With PET-OMat-S+D3(BJ) (machine-learned potential), we obtain for BaFe<sub>2</sub>HfO<sub>6</sub> (R3, No. 146) (remark: without LO-TO splitting) a highest phonon wavenumber at q = 0 (without LO–TO splitting) of 659 cm-1.

With PBE+D3(BJ), we obtain for ZrHf<sub>2</sub>S<sub>4</sub>Se<sub>2</sub> (P3m1, No. 156) ((0001) plane strained biaxially by +1%) a V/N of 23 Å³/atom.

With GGA-PBEsol, we obtain for hexagonal La<sub>2</sub>O<sub>3</sub> (+2% uniaxial deformation along [11-20]) a lattice parameter a of 3.892 angstrom, a lattice constant c of 6.008 angstrom, a ρ<sub>calc</sub> of 6.762 g/cm3, a mean nearest-neighbor separation of 2.409 angstrom, a shortest La nearest-neighbour distance of 2.354 angstrom and a maximum distance from La to its first-shell neighbors of 2.739 angstrom. In the lab, La2O3 (P-3m1 lanthanum oxide) shows a = 3.937, c = 6.132 Å (powder XRD). In the lab, unstrained La2O3 (hexagonal, P-3m1) shows a density of 6.51 g/cm³ (X-ray).

Calculations on ScGe<sub>2</sub>SbSe<sub>5</sub> (P3m1, No. 156) (+1.5% uniaxial deformation along [1-100]) with LDA yield an E(ε) − E(0) of 1.320 meV atom⁻¹ and a uniaxial tensile stress (negative in compression) of 1.225 GPa.

Calculations on Cu<sub>2</sub>PbNP (P4/mmm, No. 123) (under an applied pressure of 2 GPa) with GGA-PBE yield a V/N of 16 Å³/atom.

With r2SCAN+D3(BJ), we obtain for TlInSSe (P4/mmm, No. 123) a density of electronic states g(E) within roughly 0.2 eV on either side of the Fermi level of 0.473 states/eV per atom and a mean Fermi velocity ⟨v<sub>F</sub>⟩ of 7.452 10⁵ m/s.

With GGA-PBEsol, we obtain for langasite-type Sr<sub>3</sub>Ga<sub>3</sub>Si<sub>2</sub>TaO<sub>14</sub> a bulk modulus of 101 GPa.

Calculations on hexagonal NiSe (under an applied pressure of 7.5 GPa) with r²SCAN yield a V/N of 14 Å³/atom. As measured, NiSe (P63/mmc) at ambient pressure has a volume of 15.55 Å³/atom (diffraction).

Calculations on Sc<sub>3</sub>Ga<sub>2</sub>N<sub>5</sub> (R-3m, No. 166) with GGA-PBEsol yield a V/N of 10 Å³/atom.

Calculations on a nanosheet of FeTe with SevenNet-0 (machine-learned potential) (remark: without LO-TO splitting) yield a highest phonon wavenumber at q = 0 (without LO–TO splitting) of 258 cm-1.

With r²SCAN, we obtain for TaVO<sub>5</sub> (Cmmm, No. 65) (using the TaNbO<sub>5</sub> cell parameters) a computed band gap E<sub>g</sub> of 0.0 eV.

With PET-MAD-S 1.6+D3(BJ) (machine-learned potential), we obtain for InGa<sub>5</sub>Te<sub>6</sub> (Cm, No. 8) a min. optical phonon freq. at Γ (imag. as negative) of 42.72 cm-1.

Calculations on Sc<sub>4</sub>Ga<sub>3</sub>PN<sub>8</sub> (Pm, No. 6) with PET-OMAD-S (machine-learned potential) (remark: without LO-TO splitting) yield a highest phonon wavenumber at q = 0 (without LO–TO splitting) of 736 cm-1.

Calculations on RbAlPBr (Cc, No. 9) ((100) plane strained biaxially by +1%) with PBE+D3(BJ) yield a harmonic mean of the directional hole effective masses of 2.080 m_0, an E(ε) − E(0) of 0.588 meV atom⁻¹ and an average in-plane stress (tensile positive) of 0.323 GPa.

Calculations on Fe2Ni3 (I4/mmm) with PET-OMat-S (machine-learned potential) yield a min. optical phonon freq. at Γ (imag. as negative) of 154.8 cm-1.

Calculations on TaN (P-6m2) (on the lattice of VN) with LAK yield a density of electronic states g(E) within roughly 0.2 eV on either side of the Fermi level of 0.046 states/eV per atom.

With PBE+SOC, we obtain for Ag<sub>3</sub>Cu<sub>3</sub>Al<sub>2</sub> (Pmm2, No. 25) a density of electronic states g(E) within roughly 0.2 eV on either side of the Fermi level of 0.312 states/eV per atom.

With GGA-PBE, we obtain for Sr<sub>3</sub>SnTi<sub>2</sub>O<sub>9</sub> (P4/mmm, No. 123) a V/N of 13 Å³/atom.

With PBEsol+D3(BJ), we obtain for In2PBi (R3m) (remark: doubtful: it includes the strain energy of another functional's geometry) an enthalpy of formation of 0.1 eV per atom.

Calculations on MgCd (Fd-3m, No. 227) with PET-OMat-S (machine-learned potential) yield a min. optical phonon freq. at Γ (imag. as negative) of 85.02 cm-1.

Calculations on TaMnZn (Ama2, No. 40) with PET-OMat-S (machine-learned potential) yield a G<sub>Hill</sub> of 68.25 GPa and an isotropic Young's modulus in the Voigt–Reuss–Hill (VRH) scheme of 180.6 GPa.

With PBE+U, we obtain for Li<sub>2</sub>Gd<sub>2</sub>SiGe (Pmmn, No. 59) a largest local magnetic moment (spin contribution) of 6.960 Bohr magnetons.

With PET-MAD-S 1.6+D3(BJ) (machine-learned potential), we obtain for MgHgS<sub>2</sub> (P-4m2, No. 115) (remark: without LO-TO splitting) a highest phonon wavenumber at q = 0 (without LO–TO splitting) of 358 cm-1.

Calculations on NaAgCl<sub>2</sub> (P4/mmm, No. 123) ((110) plane strained biaxially by +2.4%) with GGA-PBE yield a V/N of 23 Å³/atom.

Calculations on CuPt-ordered Ga2SbAs (R3m) with GGA-PBEsol yield a ρ<sub>calc</sub> of 5.451 g/cm3, a mean nearest-neighbor separation of 2.503 angstrom, a lattice parameter a of 4.166 angstrom, a lattice constant c of 20.43 angstrom and an avg. NN distance at the Sb site (4 neighbors) of 2.604 angstrom.

With HSE06@PBE, we obtain for GeSiO<sub>4</sub> (Cc, No. 9) ((100) plane strained biaxially by +1%) a computed band gap E<sub>g</sub> of 6.6 eV.

Calculations on GeSi<sub>2</sub>O<sub>6</sub> (C222, No. 21) (under an applied pressure of 3 GPa) with GGA-PBEsol yield a lattice parameter a of 5.102 angstrom, a unit-cell edge length b of 8.919 angstrom, a lattice constant c of 5.639 angstrom, a ρ<sub>calc</sub> of 2.909 g/cm3, a mean nearest-neighbor separation of 1.621 angstrom and a shortest Ge nearest-neighbour distance of 1.725 angstrom.

Calculations on ilmenite-type LiNbO3 (R-3) (+1.2% biaxial strain in the (0001) plane) with PET-OMat-S (machine-learned potential) yield a V/N of 12 Å³/atom. As measured, unstrained LiNbO3 (R-3) has a volume of 11.26 Å³/atom (diffraction).

Calculations on SnGe7Si2 (R3m) (+1% biaxial strain in the (0001) plane) with GGA-PBE (remark: doubtful) yield a density of electronic states g(E) within roughly 0.2 eV on either side of the Fermi level of 0.043 states/eV per atom.

Calculations on Ge5Si9 (R3m) (+1.5% uniaxial strain along [0001], other dimensions held) with revTPSS yield a computed E<sub>g</sub>^dir of 0.911 eV.

Calculations on Ca<sub>3</sub>CoGe<sub>2</sub>O<sub>8</sub> (C2/c, No. 15) with r²SCAN yield a largest local magnetic moment (spin contribution) of 2.700 Bohr magnetons.

With r2SCAN+rVV10, we obtain for NbN (Fm-3m, No. 225) (using the ZrN cell parameters) a density of electronic states g(E) within roughly 0.2 eV on either side of the Fermi level of 0.529 states/eV per atom and a mean Fermi velocity ⟨v<sub>F</sub>⟩ of 7.686 10⁵ m/s.